DFT results

Cd5BeS3Te3 (space group #8), -3.6% isotropic strain within the (001) plane by r2SCAN -> mh* (harmonic average over directions) 0.353 m0, average of the two in-plane principal stresses (tension taken as positive) -2.673 GPa
MoCu3Co2 (space group #187) by EAM (force field) -> V/N 12.7 Å³ per atom
Sr6Pt2Au (space group P-31m) by r2SCAN -> unit-cell parameter a 7.530 Å, unit-cell edge length c 7.150 Å, ρ 5.263 g/cc, average nearest-neighbor distance 3.030 Å, shortest Sr–X distance (X in the first shell) 3.012 Å, longest center-to-vertex distance in the Sr coordination polyhedron 3.172 Å
BaCu2S2 (space group I4/mmm), -0.75% uniaxial strain along [110] by PET-MAD-S 1.6 (machine-learned potential) -> V/N 19.0 Å³ per atom; vs expt.: unstrained BaCu2S2 (Pnma): volume 19.51 Å³/atom (diffraction)
Zr4HfAlN6 (space group #12), +1% (001) biaxial strain, out-of-plane dimension fixed by PBEsol -> electronic density of states near the Fermi level (within about 0.4 eV) 0.281 states/eV per atom, strain energy 3.322 meV per atom, average of the two in-plane principal stresses (tension taken as positive) 4.207 GPa
Ca2ZnSb2 (space group #12) by HSE06 -> theoretical VBM–CBM gap 0.23 eV
VCrPt6 (space group #187) by HISS -> net spin moment 0.53 Bohr magnetons per atom
Sr4PBiS (space group I4mm) by r2SCAN -> V/N 35.5 Å³ per atom
carbon disulfide (space group #136), at a pressure of 4 GPa by SOGGA11-X -> theoretical Eg^dir 5.058 eV
Zn4GeSb3 (space group #221) by PBEsol -> bulk modulus K 68 GPa
C15 UMn2 by PBEsol (remark: doubtful) -> net spin moment 0.63 Bohr magnetons per atom
TaIr (space group P4/nmm) by RPA@r2SCAN -> ΔHf -0.39 eV atom⁻¹
W16AgAu (space group #12) by PBEsol -> bulk modulus K 291 GPa
Rb4KNaLi2Te4 (space group #121) by optB86b-vdW (remark: doubtful: it includes the strain energy of another functional's geometry) -> ΔHf -1.03 eV atom⁻¹
CoCrS2Br2, two-dimensional crystal by PBEsol -> ionization energy 5.62 eV
LaHgGa (space group #194) by PET-OMAD-S (machine-learned potential) -> ΔHf -0.61 eV atom⁻¹